Simulation summary

Q: What does r²SCAN give for Sc5Te4Se (space group C2/m)?
A: The heat of formation is -1.39 eV/atom.

Task: estimate the r²SCAN result for Ruddlesden–Popper Sr₃Ti₂O₇.
Answer: heat of formation -3.41 eV/atom

Q: What does r²SCAN give for CaGaGeH (space group No. 156)?
A: The heat of formation is -0.53 eV/atom.

As measured, SrSi2 (I41/amd) has a formation enthalpy of -120.9 kJ/mol (298 K, Knudsen effusion mass spectrometry and weight loss).
Task: estimate the r²SCAN result for β-SrSi2 (space group I41/amd).
Answer: heat of formation -0.41 eV/atom

Q: What does r2SCAN+U give for Na₂Ni₃O₅ (space group No. 2)?
A: The heat of formation is -1.30 eV/atom.

Q: What does r2SCAN+rVV10 give for LiSrIn4 (space group Immm)?
A: The heat of formation is -0.42 eV/atom.

Task: estimate the r2SCAN+rVV10 result for CdC₆O₄N₂H₂ (space group No. 14).
Answer: heat of formation -0.52 eV/atom

Q: What does r²SCAN give for BaPd₂As₂ (space group No. 139)?
A: The heat of formation is -0.85 eV/atom.

Q: What does r2SCAN+rVV10 give for Ba2GeSe4 (space group Ama2)?
A: The heat of formation is -1.57 eV/atom.

Task: estimate the r2SCAN+rVV10 result for Hg₁₃Cd₂ (space group No. 166).
Answer: heat of formation 0.04 eV/atom

Q: What does r²SCAN give for ThCr₂Si₂ (space group No. 139) (treated as non-magnetic)?
A: The heat of formation is -0.25 eV/atom.

Task: estimate the HSE06+D3 result for orthorhombic BaCu₂S₂.
Answer: heat of formation -1.21 eV/atom

Task: estimate the HSE06 result for LaMoO₄ (space group No. 88).
Answer: heat of formation -2.71 eV/atom

Q: What does r²SCAN give for chalcopyrite CuBS₂?
A: The heat of formation is -0.45 eV/atom.

Q: What does r²SCAN give for Rh₂Zn₂B (space group No. 63)?
A: The heat of formation is -0.45 eV/atom.

Task: estimate the HSE06 result for BiMgO₃ (space group No. 146).
Answer: heat of formation -1.58 eV/atom

Task: estimate the r²SCAN result for Tm₂S₃ (space group No. 11).
Answer: heat of formation -2.39 eV/atom

Task: estimate the r²SCAN result for LaY₃S₆ (space group No. 11).
Answer: heat of formation -2.45 eV/atom

Q: What does r²SCAN give for Zn₁₅RhO₁₆ (space group No. 8)?
A: The heat of formation is -1.51 eV/atom.

Task: estimate the r²SCAN result for filled skutterudite BaOs₄Sb₁₂ (treated as non-magnetic).
Answer: heat of formation -0.23 eV/atom

Task: estimate the HSEsol result for double perovskite La₂ZnTiO₆.
Answer: heat of formation -3.21 eV/atom

Q: What does r2SCAN+rVV10 give for K₂Ca₂Si₂O₇ (space group No. 162)?
A: The heat of formation is -3.01 eV/atom.

Q: What does r²SCAN give for Er₂O₂Se (space group No. 164)?
A: The heat of formation is -3.48 eV/atom.

Q: What does HSE06 give for LaBi₃Te₆ (space group No. 160)?
A: The heat of formation is -0.62 eV/atom.